First-principles data

With DFT (r2SCAN), we obtain for ordered Hf0.5Zr0.5Ru (Fm-3m) a magnetization M of 0.00 μB/atom.

With DFT (r2SCAN), we obtain for Mg2InN (P-3m1) (spin-orbit: if heavy) a line resistivity at 8 nm linewidth and 300 K (square cross-section, r2SCAN with any spin-orbit coupling correction) of 28.8 micro-ohm cm.

Calculations on TaV3O6 (R3) with r²SCAN+U+rVV10 yield a site magnetic moment (max.) of 2.05 μB, a magnetic polarization J of 0.22 T and a FM stabilisation energy against the most favourable competing order of -113 meV per magnetic atom.

With r²SCAN+rVV10, we obtain for CsGaS2-mC16 a magnetization M of 0.00 μB/atom.

With DFT (r2SCAN), we obtain for Be16BC7 (P4/mmm) a crystallographic density Dx of 2.41 g/cc, a decomposition energy ΔEd (compound minus competing phases) of 24 meV per atom, a cohesive energy of the solid of 5.25 eV atom⁻¹ and a density of states at the Fermi level of 0.04 per eV per atom.

With hybrid DFT (HSE06), we obtain for Nd4Ti3O12 (R-3) (temperature: 300) a HSE06 κph(300 K) along the crystallographic c axis from the Peierls–Boltzmann equation of 1.79 W/(m K).

With DFT (r2SCAN), we obtain for Li2ZrWN4 (Pc) a formation energy from the elements of -1.12 eV atom⁻¹.

With r²SCAN's harmonic phonons, we obtain for ordered Sn0.5Ge0.25Si0.25 (I-42d) a zero-point renormalization of the band gap at fixed lattice parameters (r2SCAN phonons) of -23 meV and a fixed-cell band-gap renormalisation at 300 K using r2SCAN phonons of -62 meV.

With a calculation of effective masses (r²SCAN on HSE06's structure, without spin-orbit coupling), we obtain for Ca2Sb2O7 (Imma) a splitting between the top two valence bands at the VBM of 0.29 eV.

Calculations on KCuO2 (Immm) with r²SCAN+U yield a modulus of rigidity of 19 GPa and an elastic modulus (E) of 49 GPa.

Calculations on HfW2O8 (C2/c) with r²SCANh yield a calculated VBM–CBM gap of 4.51 eV.

With r²SCAN+rVV10, we obtain for Li3MgPt4Te4 (P-43m) a modulus of rigidity of 32 GPa and an elastic modulus (E) of 85 GPa.

Calculations on the ε-Cu3Sn(211) surface (Pmmn) with DFT (r2SCAN) yield an E_vac − EF of 4.61 eV.

Calculations on Ti2V2W3Zn (P4mm) (spin-orbit: if heavy) with Eliashberg theory (on r²SCAN's linear response, with PBEsol's spin-orbit correction) yield a r2SCAN superconducting coherence length in the clean limit, including any spin-orbit correction of 95 nm, a r2SCAN Fermi-surface spread of the superconducting gap Δk, including any spin-orbit correction of 69 % and a λ⟨ω²⟩ (r2SCAN, with any SOC correction) of 297 meV².

With DFT (r2SCAN), we obtain for the (0001) surface of Mg2TiB6 (P6/mmm) a γ_surf of 1.95 J m⁻².

With G₀W₀@r²SCAN, with spin-orbit coupling where it matters, averaged at 300 K, over all directions, we obtain for AlGeO3 (P-3) an average hole effective mass (G0W0) of 1.32 m_0.

Calculations on the ordered SbBr2.5Cl0.5(011) surface (P1) with r²SCAN+rVV10 yield a γ_surf of 0.10 J m⁻².

With DFT (r2SCAN), we obtain for sulvanite-type Cu3VSe4 a magnetization M of 0.00 μB/atom.

Calculations on BaAgScTe3 (Cmcm) (temperature: 600, bands: hse06, carriers: electrons, doping: 19) with r²SCAN's bands fitted to HSE06's (with spin-orbit coupling) yield a HSE06 band gap of the underlying bands, including spin–orbit coupling of 0.83 eV.

Calculations on KCa3GaAl2Ge3O14 (Cm) with hybrid DFT (HSE06) yield a calculated minimum direct band gap of 4.98 eV.

With r²SCAN+rVV10, we obtain for Zr5Pb2Te (Cmcm) a formation energy from the elements of -0.52 eV atom⁻¹.

With hybrid DFT (HSE06), we obtain for CaIr4Sn2Sb10 (P1) a calculated minimum direct band gap of 0.53 eV.

Calculations on ordered K0.5Na0.5NiO2 (P1) with hybrid DFT (HSE06) yield a formation energy from the elements of -1.27 eV atom⁻¹.

Calculations on rhombohedral GeTe with r²SCANh yield a calculated VBM–CBM gap of 0.84 eV. Measurements on it find a band gap of 0.6 eV (distorted rock salt).

With r²SCAN+rVV10, we obtain for the Mg2CuAgSb2(100) surface (I-4c2) a γ_surf of 0.81 J m⁻².

With DFT (r2SCAN), we obtain for Cu2ZnGeTe4 (I-42m) a magnetization M of 0.00 μB/atom.

With Eliashberg theory (on r²SCAN's linear response, with PBEsol's spin-orbit correction), we obtain for HfTi3N4 (Pm-3m) (spin-orbit: if heavy) a Tc (isotropic Migdal–Eliashberg) of 13.9 K, a r2SCAN superconducting critical temperature from the anisotropic Eliashberg equations with any spin–orbit coupling (SOC) correction applied of 14.4 K, an electron-phonon coupling constant λ of 0.87, a logarithmic moment ω_log of the Eliashberg spectral function at the r2SCAN level, after any spin-orbit correction of 27.5 meV, a Sommerfeld coefficient γ (r2SCAN, SOC-corrected where applicable) of 14.69 mJ/(mol K²) and a defect-free London length λL calculated with r2SCAN, including the spin-orbit correction if any of 35 nm.

With r²SCAN, of the electrons alone, at long wavelengths, we obtain for ordered K0.25Na2.75AlF6 (R3) an optical anisotropy Δn of 0.002 and an index of refraction of 1.356.

Calculations on rhombohedral RbGeI3 (R3m) with r²SCAN+rVV10 yield a crystallographic density Dx of 4.34 g/cc and a cohesive energy of the solid of 2.71 eV atom⁻¹.

With r²SCAN+rVV10, we obtain for the InPb2Bi(11-21) surface (P-6m2) a γ_surf of 0.47 J m⁻².

With r²SCAN+rVV10, we obtain for the CsMoOBr2F3(010) surface (C2/m) (remark: perhaps lowered by a distortion) a γ_surf of 0.11 J m⁻².

With r²SCAN+rVV10, we obtain for CsRbHgGe (Ama2) an average volume per atom of 38.0 Å3/atom.